Compound  Space group  Method  Volume per atom [Å³/atom]  measured
CaMgIn2Cl6  R-3  r2SCAN+rVV10  26.4  -
monoclinic YMg$_{9}$Pd$_{3}$  C2/m  DFT-r2SCAN  19.9  -
InNbTe2  P-6m2  r2SCAN+rVV10  28.5  -
PuSe4SrTl2  P2/m, #10  r2SCAN+rVV10  30.3  -
La3Co2Sn4  C2/m  DFT-r2SCAN  25.9  -
rhombohedral ordered ZrAs$_{0.25}$P$_{0.75}$  R-3m  DFT-r2SCAN  19.0  -
tetragonal BaSr$_{2}$In$_{2}$O$_{6}$  I4mm  DFT-r2SCAN  16.2  -
CuCrS2  P3m1  DFT-r2SCAN  16.4  CuCrS2 (R3m): volume 16.20 Å³/atom (4 K, diffraction)
tetragonal Sc$_{3}$FeCo$_{2}$  P4/mmm  DFT-r2SCAN  16.1  -
orthorhombic CaMg$_{6}$Al  Amm2  DFT-r2SCAN  23.6  -
orthorhombic NbVMn$_{2}$  Pmma  DFT-r2SCAN  14.3  -
monoclinic RbFeS$_{2}$  C2/c  r2SCAN+rVV10  26.1  -